DFT results

TiO2(B) (C2/m), (100) surface, 11.7 Å film | HSEsol | calculated lowest direct bandgap 4.580 eV; vs observed: bulk TiO2 (anatase, I41/amd): smallest direct gap 3.98 eV (experiment quoted from earlier work)
ordered Mg₀.₅Zn₀.₅Se, (112̄0) thin film, ~10 Å thick, outermost Se replaced by O | GGA-PBE | calculated lowest direct bandgap 1.780 eV